orthorhombic tungsten disilicide (WSi2) (space group Pnma, no. 62) ((001) plane strained biaxially by -1.6%) was studied in LDA, where its mean density of states in a window of roughly ±0.4 eV centred on EF equals 0.106 states/eV per atom, its E_strain equals 10.89 meV per atom and its average in-plane stress (tensile positive) equals -8.016 GPa. monoclinic SrCaMg4O6 (strontium calcium magnesium oxide) (space group C2/m, no. 12) ((001) plane strained biaxially by +0.5%) was studied in DD-RSH-CAM, where its calculated Eg^dir equals 6.518 eV. hexagonal Sc2Al intermetallic (space group P63/mmc, no. 194) ((10-10) plane strained biaxially by +1%) was studied in r²SCAN, where its c equals 6.230 angstrom, its D_calc equals 2.996 g/cm³, its ⟨dNN⟩ equals 2.918 angstrom, its smallest first-neighbour distance of aluminum equals 2.820 angstrom, its longest Al bond length in the first coordination shell equals 3.248 angstrom and its ε⊥ (normal to the (10-10) plane) equals -0.618 %. In the lab, unstrained Sc2Al (Ni2In type, P63/mmc) shows a = 4.888, c = 6.166 Å (powder, X-ray diffraction). hexagonal SrAuAs (strontium gold arsenide) (space group P-6m2, no. 187) ((0001) plane strained biaxially by -2.4%) was studied in HSE03+SOC, where its mean density of states in a window of roughly ±0.2 eV centred on EF equals 0.235 states/eV per atom, its average Fermi velocity equals 4.253 10⁵ m/s, its E_strain equals 18.70 meV per atom and its average in-plane stress (tensile positive) equals -5.026 GPa. Y6WSe12 (space group R-3) was studied in r²SCAN, where its calculated VBM–CBM gap equals 0.46 eV. Within PBEsol, monoclinic silver indium selenide (AgInSe2) (space group Pm, no. 6) (Pm-type order, 67% pairs of dissimilar atoms) is found to have a relative energy vs. R3m ordering of -54.55 meV per atom. Within r²SCAN, orthorhombic Sc4SbS2 (space group Cmcm, no. 63) ((001) plane strained biaxially by -3%) is found to have a lattice constant a of 3.697 angstrom, a b lattice parameter of 11.77 angstrom, a c of 12.73 angstrom, a D_calc of 4.388 g/cm³, a ⟨dNN⟩ of 2.558 angstrom and a smallest first-neighbour distance of antimony of 2.856 angstrom. BaLaAlO4 (space group I4mm) was studied in SevenNet-l3i5 (machine-learned potential) (remark: doubtful: it relaxed to a cell whose proportions differ from the given one's by over 8%), where its V/N equals 14.2 Å³/atom. Within PBEsol, Si2CP4 (space group Aea2) is found to have a mean density of states in a window of roughly ±0.4 eV centred on EF of 0.156 states/eV per atom. Within r²SCAN+rVV10, C10H14FeN4O12 (space group P-1) (at 2 GPa) is found to have a D_calc of 2.203 g/cm³, a ⟨dNN⟩ of 1.138 angstrom and a ΔV/V of -6.635 %. Within MACE-MPA-0 (machine-learned potential), orthorhombic Ba2ZnBi2 intermetallic (space group Ibam, no. 72) ([010] axis strained uniaxially by -2.4%) is found to have a V/N of 38.1 Å³/atom. As measured, unstrained Ba2ZnBi2 (Ibam) has a volume of 36.96 Å³/atom (200 K, diffraction). Within WC, rutile SnO2 (space group P42/mnm) (-3% biaxial strain in the (100) plane) is found to have a V/N of 12.3 Å³/atom. When unstrained SnO2 (P42/mnm) is measured, the volume is 11.91 Å³/atom (diffraction). tetragonal AuInS2 (gold indium sulfide) (space group P42/m, no. 84) ((001) plane strained biaxially by +0.5%) was studied in CHGNet 0.3.0 (machine-learned potential), where its V/N equals 30.7 Å³/atom. Within rVV10, C2N4O4S3 (space group C2/c) is found to have an average electron effective mass of 2.88 mₑ. orthorhombic Ag2SiSe3 (space group Cmc21, no. 36) was studied in EV93, where its harmonic average of the effective mass of holes over crystal directions equals 0.800 mₑ. L21 MnCo2Ge was studied in MS-PBEl, where its total magnetic moment per atom equals 1.25 μB/atom. In the lab, it shows a saturation moment per atom of 1.21 μB (L2_1).